{"formula": "γ-TiCu", "sg": "P4/nmm", "expt.": "a = 3.118, c = 5.921 Å (θ-CuTi); TiCu (amorphous): density = 6.25 g/cm³", "xc": "DFT (PBEsol)", "lattice constant a [Å]": 3.083, "lattice constant c [Å]": 5.840, "density [g/cm³]": 6.668, "mean distance to the nearest neighbour [Å]": 2.569, "shortest distance between two atoms [Å]": 2.531}
{"formula": "monoclinic Al2Ga2PAs2Sb", "sg": "P2", "xc": "GFN1-xTB (tight binding)", "volume [Å³/atom]": 24}
{"formula": "hcp metallic rhodium", "sg": "P6_3/mmc", "expt.": "Rh (Fm-3m): volume = 13.75 Å³/atom (diffraction)", "xc": "DFT (PBEsol)", "volume [Å³/atom]": 13}
{"formula": "alpha-cristobalite GeO2", "sg": "P41212", "case": "F substituting for O, 1 in 16", "xc": "r2SCAN meta-GGA", "net spin moment of the cell [μB]": 1, "largest spin moment on one atom [μB]": 0.137}
{"formula": "4H-SiC", "sg": "P63mc", "case": "N substituting for C (site 1 of 2), 1 in 16", "xc": "DFT (PBE)", "remark": "doubtful", "substitution energy [eV]": 0.2}
{"formula": "tetragonal Ti4AgCu", "sg": "P4/mmm", "xc": "CHGNet 0.3.0 (machine-learned potential)", "remark": "doubtful: it relaxed to a cell whose proportions differ from the given one's by over 8%", "volume [Å³/atom]": 16}
{"formula": "demicheleite-(I) (bismuth sulfide iodide)", "case": "Te on the I site, 1 out of 8", "xc": "rev-vdW-DF2", "substitution energy [eV]": 1.9}
{"formula": "HgZnSSe", "sg": "R3m", "xc": "Stillinger-Weber (force field)", "volume [Å³/atom]": 24}